First-principles data

compound, space group, system, lab value, theory, remark, result
ilmenite-type LiAsO₃, R-3, "Sn_As, 25% Sn doping", -, GGA-PBE, -, a 5.019 Å; length of lattice vector c 14.60 Å; average distance from the dopant site to its 6 nearest neighbors 2.065 Å; relative change in volume per atom 5.950 %
BaSrSn2O4, P21, -, -, GGA-PBEsol, doubtful, orientationally averaged effective hole mass (harmonic average) 0.993 m₀
LuYO3, P3m1, "(11-20) surface, 5.4 Å film", -, GGA-PBEsol, -, ⟨d_NN⟩ 2.104 Å; height difference between the highest and lowest nuclei in the film 4.130 Å; shortest interatomic distance d_min 2.013 Å
Ga₂Al₄P₂Sb₃As, P1, -, -, MACE-MPA-0+D3(BJ) (machine-learned potential), -, "Voigt–Reuss–Hill shear modulus 33.04 GPa; E_Hill 86.23 GPa; maximum zone-centre phonon frequency ω_max of the modelled cell 404.1 1/cm; mixing enthalpy with respect to Cm GaAl₂PAs₂ and Cm GaAl₂PSb₂ 1.132 meV atom⁻¹; isotropic Poisson ratio (VRH) 0.305; theoretical Vickers hardness (H_v, empirical model) 4.990 GPa"
WTe2, -, "neutral W-on-Te antisite in a sheet, 36-atom cell", -, GGA-PBEsol, doubtful, WF 3.79 eV
AgCu4Al5, C2/m, -, -, GGA-PBEsol, -, mean density of states in a window of roughly ±0.4 eV centred on E_F 0.209 states/eV per atom
MnBi₂Se₂Te₂, R3m, "isolated sheet, 1 ML", -, PBE+D3(BJ), doubtful, conduction band minimum below the vacuum level 3.84 eV
In₂O₃, Pbcn, -, "In2O3 (Ia-3): band gap 2.72 eV (single crystal, indirect, optical absorption)", r²SCAN+rVV10, -, calculated largest E_g near the Fermi energy 1.546 eV; calculated E_gap (HOMO-LUMO) 1.546 eV
GaP, -, "(110)-oriented film, approximately 10 Å thick, with As on the outermost P sites", -, PBE0@PBE, -, valence band maximum below the vacuum level 5.75 eV
rock-salt BaTe, Fm-3m, "neutral H interstitial, 32-atom cell", -, r²SCAN, -, net μ_spin per cell 1 μB; largest atomic spin magnetic moment 0.202 μB
ordered Sc₀.₇₅Al₀.₂₅N, C2/m, "(0 1 0) face, film 7.7 angstroms in thickness", -, GGA-PBEsol, -, ⟨d_NN⟩ 2.034 Å; height difference between the highest and lowest nuclei in the film 6.114 Å; shortest interatomic distance d_min 1.879 Å
RuRhAgAl, F-43m, "Fe_Ru, substitution level 1/8", -, MACE-MPA-0 (machine-learned potential), -, substitutional energy -0.24 eV
Mg₃Sc, Pm-3m, "(1 1 1) face, film 10.3 angstroms in thickness", -, WC, doubtful: it includes the strain energy of another functional's geometry, E_surf 0.92 J/m^2
Zr₂TiSnN₄Cl₄, Fmm2, -, -, PBE+D3(BJ), doubtful, orientationally averaged effective hole mass (harmonic average) 0.603 m₀
CuAl₃, Pm-3m, "(1 1 1) face, film 9.0 angstroms in thickness", -, GGA-PBE, -, calculated bandgap 0.00 eV
SnSi2, Imma, "(110) surface, 3.9 Å film, hydrogen-capped", -, GGA-PBE, -, calculated minimum direct band gap 2.989 eV
InBP₂, R3m, "(11-20) face, film 3.6 angstroms in thickness", -, GGA-PBEsol, -, valence band maximum below the vacuum level 5.40 eV
M-YNbO₄, -, "(0 1 0) face, film 5.5 angstroms in thickness", "bulk YNbO4 (monoclinic fergusonite, C2/c): band gap 4.56 eV (powder, 300 K, diffuse reflectance)", GGA-PBEsol, -, calculated bandgap 4.04 eV
BiI₃, -, isolated sheet, -, HSE, -, valence band maximum below the vacuum level 7.04 eV
TiGeSi, F222, "Zn substituting for Si, 1 in 12", -, r²SCAN, -, mean density of states in a window of roughly ±0.4 eV centred on E_F 0.394 states/eV per atom
TaWMoP₃, Amm2, "(0 1 0) face, film 6.5 angstroms in thickness", -, r²SCAN, doubtful: it includes the strain energy of another functional's geometry, E_surf 2.49 J/m^2
ZrSe₃, P2₁/m, -, -, GFN1-xTB (tight binding), -, mean density of states in a window of roughly ±0.4 eV centred on E_F 0.212 states/eV per atom
In2GaTe3, P-3m1, -, -, GGA-PBE, -, mean density of states in a window of roughly ±0.4 eV centred on E_F 0.449 states/eV per atom
monoclinic Rb₃CuO₂, P2₁/c, "K replacing Rb (site 2 of 3), 1-in-12 replacement", -, GGA-PBEsol, -, a 6.670 Å; unit cell dimension b 9.612 Å; length of lattice vector c 9.304 Å; average distance from the dopant site to its 3 nearest neighbors 2.787 Å; relative change in volume per atom -0.774 %